Simulation summary

DFT (LDA) gives BaSrPb2Se4 (P2/m) a ΔHf of -1.28 eV per atom.
WC gives V2Bi5O12 (C2/m) (FM ordering) a total magnetic moment per atom of 0.05 μB per atom.
rVV10 predicts that NbZrPt2S8 (C2/m) has a cell volume per atom of 20.5 Å3/atom.
r2SCAN+rVV10 gives NaNCO (Cm) (in the AgNCO lattice) (remark: doubtful) a direction-averaged hole mass mh (harmonic mean) of 3.573 m_e.
HSE06+D3 predicts that SiF4 (I-43m) has a bulk modulus B0 of 8 GPa.
DFT-HSE06 gives Ba2PdS (R-3m) a calculated energy gap of 1.15 eV.
DFT-HSE06 predicts that monoclinic WP2 (shear strain of +3.38% between the [010] and [100] directions) has a calculated energy gap of 0.00 eV. In the lab, unstrained WP2 (Cmc21) shows a band gap of 0 eV (a metal, no gap).
DFT-PBEsol predicts that Ca6SnSiO2 (P4/mmm) ((110) plane strained biaxially by +1.2%) has a cell volume per atom of 21.4 Å3/atom.
PBEsol+DMFT predicts that C12H36Br2P4Tc (I-42m) (at 3 GPa) has a largest paramagnetic-state d-shell local moment at long times of 0.913 μ_B and a maximum equal-time d-shell moment of 1.590 μ_B.
DFT-r2SCAN predicts that K2BaMnV2O8 (P-3m1) ((11-20) plane strained biaxially by +1%) has a lattice constant a of 5.728 Å, a length of lattice vector c of 7.431 Å, a crystal density of 3.968 g cm⁻³, a mean nearest-neighbour distance of 1.953 Å, a shortest V nearest-neighbour distance of 1.684 Å and a maximum first-shell V–neighbour separation r_max of 1.735 Å. Experiment gives unstrained K2BaMnV2O8 (P-3m1) a = 5.734, c = 7.386 Å (293 K, diffraction).
PET-MAD-S 1.6 (machine-learned potential) gives W4ReMo3Sn4 (Amm2) ((100) plane strained biaxially by +1.5%) a cell volume per atom of 19.0 Å3/atom.
MS-PBEl gives Ti3MoAlCo (Amm2) (remark: doubtful: it includes the strain energy of another functional's geometry) a ΔHf of -0.33 eV per atom.